Formula; Space group; System; Theory; Transverse elastic wave velocity in the polycrystal [km/s]; Debye temperature from elastic constants [K]; experiment
L12 CuPd₃; -; -; MEAM (force field); 2.092; 292.9; -
tetragonal ordered ZnTe₀.₅S₀.₅; P4̄m2; -; PET-OMAD-S (machine-learned potential); 2.374; 275.8; -
trigonal SrGaSnH; P3m1; under biaxial strain of -0.8% in the (0001) plane; PBEsol; 2.518; 299.9; -
rhombohedral ordered Ge₀.₂₅Si₀.₇₅; R3m; -; PBEsol; 4.351; 522.5; -
cubic Li₃AgBr₄; Pm3̄m; -; PET-OMAD-S (machine-learned potential); 1.831; 220.6; -
Ga2AsN; P-4m2; -; PET-OMAD-S (machine-learned potential); 3.270; 425.3; -
ScInN2; P-4m2; -1% biaxial strain in the (001) plane; PBEsol; 2.840; 389.2; -
tetragonal ordered Sn₀.₂₅Si₀.₇₅; P4̄m2; under uniaxial strain of -2.4% in the [100] direction; PBEsol; 3.459; 403.5; -
orthorhombic TaTiAl₆; Cmmm; -; LDA; 4.475; 592.4; -
CaMg2N2; P-3m1; -2.4% biaxial strain in the (0001) plane; PBEsol; 5.143; 728.7; -
cubic ordered HgTe₀.₇₅S₀.₂₅; P4̄3m; -; LDA; 1.198; 127.8; -
Ni3Pd; P63/mmc; -; PBEsol; 2.624; 388.8; -
monoclinic Ba₂Mg₄Sb₃As; Cm; -; PBEsol; 2.481; 262.3; -
trigonal SiC; P3m1; under biaxial strain of -1.5% in the (0001) plane; PBEsol; 7.319; 1100; "unstrained SiC (3C, F-43m): Debye temperature = 1200 K (300 K); unstrained SiC (phase not stated): transverse speed of sound = 7.54 km/s (ceramic, armour-grade tile, density 3.152 g/cm3, ultrasonic)"
ZnSe; -; under uniaxial strain of -1% in the [111] direction; PBEsol; 2.306; 273.3; unstrained ZnSe (F-43m): transverse speed of sound = 2.46 km/s, Debye temperature = 273 K (from elastic constants, from measured elastic constants)
RbK3Br4; Pm-3m; -; PET-OMAD-S (machine-learned potential); 1.599; 159.8; -
tetragonal B₂NP; P4̄m2; -; GFN1-xTB (tight binding); 7.793; 1241; -
cubic ordered K₀.₇₅Na₀.₂₅Br; Pm3̄m; -; PBEsol; 1.740; 179.4; -
Fe2Se3S; Pm; -; PBEsol; 3.951; 524.3; -
monoclinic ordered Cd₀.₇₅Hg₀.₂₅S; Cm; -; PBEsol; 1.740; 199.8; -
wurtzite ZnO; P63mc; -1% biaxial strain in the (0001) plane; PBEsol; 2.582; 382.7; unstrained ZnO (P63mc): transverse speed of sound = 2.945 km/s (300 K), Debye temperature = 419 K (298 K, from elastic constants, sound velocities)
trigonal MgZn₂O₃; P3m1; under uniaxial strain of +0.5% in the [0001] direction; PBEsol; 2.945; 433.3; -
tetragonal ordered Ga₀.₇₅Al₀.₂₅As; P4̄m2; -; PBEsol; 2.939; 342.9; -
Nb2MoB6; R-3m; -; PET-OMAD-S (machine-learned potential); 4.944; 784.8; -